DFT results

Formula & Symmetry & System & Theory & Result & measured \\
\hline
Ag$_2$ZnGa$_2$ & P$\bar{3}$m1, No. 164 & - & r2SCAN+D3(BJ)-ATM+SOC & average volume per atom 17.6 Å3/atom & - \\
HfNbRh6 & P4/mmm & - & DFT-PBEsol & computed energy gap 0.00 eV & - \\
CF$_5$NS$_2$ & P$\bar{1}$, No. 2 & - & HSE06+D3(BJ) & wavenumber of the lowest-lying optical phonon at the Brillouin zone centre (negative if imaginary) 25.16 1/cm & - \\
AgGeSeS$_2$ & C2/m, No. 12 & (001) plane strained biaxially by +3%, remaining dimensions unchanged & r2SCAN+D3(BJ) & DOS near E$_F$ (about ±0.2 eV) 0.639 states/eV per atom; E$_{strain}$ 9.457 meV per atom; avg. in-plane stress (+ = tension) 2.020 GPa & - \\
Sc3CoIn2 & P4/mmm & - & BLYP & average volume per atom 21.1 Å3/atom & - \\
ZnInGaSe$_2$STe & P1, No. 1 & - & DFT-PBEsol & average volume per atom 26.1 Å3/atom & - \\
Ta$_4$W$_5$ & P$\bar{3}$m1, No. 164 & - & EAM (force field) & B$_0$ 249 GPa & - \\
LuAsSSe3 & P1 & - & DFT-PBEsol & B$_0$ 38 GPa & - \\
rhombohedral BiAlO$_3$ & - & - & DFT-r2SCAN & computed energy gap 3.38 eV & - \\
RuB2-type osmium diboride & - & biaxially strained by +2% in the (001) plane & DFT-r2SCAN & resistivity ρ at 300 K 34.7 micro-ohm cm & unstrained OsB2 (orthorhombic, Pmmn): resistivity 36 μΩ cm (ceramic, 300 K, four-probe ac resistivity) \\
NaHS (sodium hydrosulfide) & I4/m, No. 87 & biaxially strained by -1.2% in the (001) plane & DFT (LDA) & E$_{strain}$ 1.047 meV per atom; avg. in-plane stress (+ = tension) -0.916 GPa & - \\
C$_2$HgN$_2$S$_2$ & C2/m, No. 12 & at 1 GPa & DD-RSH-CAM & computed energy gap 4.58 eV & - \\